We ran DFT-LDA on W2AgRh [Pmm2] and found that its E_f is 0.24 eV atom⁻¹. When cubic Rh3Ir [Pm-3m, no. 221] is calculated with GAM (remark: without LO-TO splitting), the highest phonon wavenumber at q = 0 (without LO–TO splitting) is 239 cm-1. When GeSi3 [R3m] (+1.6% biaxial strain in the (0001) plane, other dimensions held) is calculated with vdW-DF3-opt1, the E_strain is 6.964 meV atom⁻¹ and the average of the two in-plane principal stresses (tension taken as positive) is 3.248 GPa. We ran r2SCAN meta-GGA on ScAl2N3 [P-6m2] (+1.5% uniaxial strain along [1-100]) (remark: without LO-TO splitting) and found that its highest phonon wavenumber at q = 0 (without LO–TO splitting) is 806 cm-1. We ran r2SCAN meta-GGA on tetragonal Cs2RuBrCl5 [I4mm, no. 107] (remark: doubtful: the run may have ended in a false, metastable or unconverged electronic or spin state) and found that its E_f is -1.51 eV atom⁻¹. We ran AM05 on tetragonal RhSn2 [I4/mcm, no. 140] (+2% biaxial strain parallel to (001)) and found that its density of electronic states g(E) within roughly 0.2 eV on either side of the Fermi level is 0.390 states/eV per atom and its average of the two in-plane principal stresses (tension taken as positive) is 4.712 GPa. We ran HSE06 hybrid DFT on rhombohedral ordered Cd0.25Zn0.75O [R3m, no. 160] (under biaxial strain of -2.4% in the (11-20) plane, other dimensions fixed) and found that its calculated bandgap is 1.69 eV. Experimentally, Cd0.25Zn0.75O (alloy, P63mc) has a band gap of 2.46 eV (film, near-band-edge luminescence). When alpha-gallium(III) nitride is calculated with r2SCAN meta-GGA, the highest zone-center phonon frequency of the computed cell is 697.9 cm-1.